First-principles data

Crystal & Symmetry & System & Method & Remark & Result & expt. \\
\hline
Al$_{2}$Ge$_{4}$O$_{11}$ & P$\bar{1}$ & - & r²SCAN+D3(BJ) & - & ρ 3.781 g/cm^3; average nearest-neighbor distance 1.737 Å; cell length a 5.278 Å; cell parameter along the b axis 5.299 Å; c-axis lattice parameter 9.446 Å; mean Al-site bond distance (CN = 5) 1.848 Å & - \\
cubic perovskite PbCsF$_{3}$ & - & (001) biaxial strain, ε = +1% & DFT (r2SCAN) & - & cell volume per atom 22.5 Å³ per atom & unstrained PbCsF3 (Pm-3m): volume = 21.77 Å³/atom (diffraction) \\
ordered Si$_{2.25}$Ge$_{0.75}$N$_{4}$ & P1 & (100) biaxial strain, ε = -0.5% & DFT (PBE) & without LO-TO splitting & highest Γ-point phonon frequency 1001 cm^-1 & - \\
face-centered cubic Pb & - & - & DFT (PBEsol) & - & cell volume per atom 30.0 Å³ per atom & volume = 30.33 Å³/atom (diffraction) \\
Cu2AgAl2 & R-3m & - & EAM (force field) & - & cell volume per atom 15.0 Å³ per atom & - \\
B2 TiIr & - & - & LDA (VWN) & - & electronic DOS in a window of about ±0.2 eV centered on the Fermi energy 1.728 states/eV per atom & - \\
AlNbTiC & P6$_{3}$mc & - & DFT (PBEsol) & - & ρ 5.365 g/cm^3; average nearest-neighbor distance 2.303 Å & - \\
PbCdNa$_{2}$ & F$\bar{4}$3m & - & DFT (PBE) & - & calculated electronic band gap 0.00 eV & - \\
Mo$_{3}$WS$_{3}$Se$_{5}$ & P3m1 & - & rev-vdW-DF2 & - & calculated minimum direct energy gap 1.469 eV & - \\
Pr2NiTiO6 & Fm-3m & at 8 GPa & DFT (PBEsol) & - & cell length a 7.569 Å; ρ 7.420 g/cm^3; average nearest-neighbor distance 2.047 Å; minimum distance from Ni to its nearest neighbors 1.895 Å; first-shell Ni bond distance (max.) 1.895 Å; change in cell volume -3.090 % & - \\
ordered K$_{0.6}$Na$_{0.4}$Cl & Immm & -0.5% uniaxial deformation along [010] & HSE06@PBE & - & calculated electronic band gap 6.42 eV & - \\
CrVLa$_{2}$O$_{6}$ & P2$_{1}$/c & - & DFT (r2SCAN) & - & net magnetic moment μ 0.10 μB per atom & - \\
Al$_{2}$In$_{3}$P$_{3}$As$_{2}$ & Cm & - & DFT (PBE) & - & electron effective mass 0.08 m_e & - \\
BVSe4 & Cmmm & at 15 GPa & DFT (PBE) & - & net magnetic moment μ 0.06 μB per atom & - \\
TiLaO$_{2}$S & P4/mmm & - & rSCAN & - & electronic DOS in a window of about ±0.2 eV centered on the Fermi energy 0.377 states/eV per atom & - \\
Mo$_{2}$W$_{2}$TaC$_{5}$ & P3m1 & under an applied pressure of 1.5 GPa & DFT (PBE) & - & electronic DOS in a window of about ±0.2 eV centered on the Fermi energy 0.285 states/eV per atom & - \\
MoVS$_{4}$ & C2/m & - & rVV10 & - & ρ 4.235 g/cm^3; average nearest-neighbor distance 2.394 Å; cell length a 13.10 Å; cell parameter along the b axis 3.243 Å; c-axis lattice parameter 5.622 Å; conventional unit cell angle β 115.4 ° & - \\
PbCuZr & P6$_{3}$/mmc & lattice fixed to that of GdCuPb & DFT (PBE) & - & average nearest-neighbor distance 2.881 Å; mean Zr-site bond distance (CN = 12) 3.281 Å & - \\
TiHf$_{2}$S$_{6}$ & - & nanosheet & DFT (PBEsol) & - & cell length a 3.529 Å; cell parameter along the b axis 18.31 Å; average nearest-neighbor distance 2.467 Å; geometric thickness (center to center of the outermost atoms) 2.954 Å; minimum distance from Ti to its nearest neighbors 2.421 Å; first-shell Ti bond distance (max.) 2.441 Å & - \\
Al$_{2}$GaScN$_{4}$ & P$\bar{4}$2m & - & DFT (PBE) & - & electron effective mass 0.29 m_e & - \\
GeSi3O8 & P-4m2 & - & rev-vdW-DF2 & - & electron effective mass 0.72 m_e & - \\
GeSi3C6 & Cm & -2.4% biaxial strain in the (010) plane & DFT (r2SCAN) & - & electronic DOS in a window of about ±0.2 eV centered on the Fermi energy 0.061 states/eV per atom; average in-plane normal stress (+ tensile, − compressive) -13.48 GPa & - \\
GaNi$_{2}$EuSi & I4mm & - & DFT (PBE) & - & ρ 7.296 g/cm^3; average nearest-neighbor distance 2.491 Å; cell length a 4.094 Å; c-axis lattice parameter 9.970 Å; mean Eu-site bond distance (CN = 22) 3.409 Å & - \\
PbGeSi$_{4}$ & P3m1 & - & PET-MAD-S 1.6 (machine-learned potential) & - & lowest zone-centre optic mode frequency (negative when imaginary) 50.50 cm^-1 & - \\
AlFe$_{2}$O$_{4}$ & Imma & - & DFT (r2SCAN) & not the ground state & cell volume per atom 10.2 Å³ per atom & - \\
ordered In$_{0.75}$Al$_{0.25}$ & P4/mmm & - & DFT (PBEsol) & without LO-TO splitting & highest Γ-point phonon frequency 192 cm^-1 & - \\
Ru$_{2}$CrLi & Fm$\bar{3}$m & (001) biaxial strain, ε = +1% & PET-MAD-S 1.6 (machine-learned potential) & - & cell volume per atom 12.3 Å³ per atom & - \\
ferroelectric TaLiO$_{3}$ & R3c & (0001) biaxial strain, ε = +0.75% & DFT (PBEsol) & - & elastic strain energy 0.628 meV atom⁻¹; average in-plane normal stress (+ tensile, − compressive) 1.713 GPa & - \\
Ti$_{8}$C$_{5}$ & R$\bar{3}$m & (0001) biaxial strain, ε = +3% & GFN1-xTB (tight binding) & - & cell volume per atom 12.2 Å³ per atom & - \\
In$_{2}$SbBi & R3m & (0001) biaxial strain, ε = +1.6% & DFT (PBEsol) & - & elastic strain energy 4.092 meV atom⁻¹; average in-plane normal stress (+ tensile, − compressive) 1.122 GPa & - \\
Al$_{9}$Co$_{2}$Eu & P6/mmm & under an applied pressure of 15 GPa & SCAN & - & net magnetic moment μ 0.59 μB per atom & - \\
orthorhombic ZnSiN$_{2}$ & - & (010) biaxial strain, ε = +1.6% & MACE-MPA-0 (machine-learned potential) & - & elastic strain energy 6.176 meV atom⁻¹; average in-plane normal stress (+ tensile, − compressive) 5.764 GPa & - \\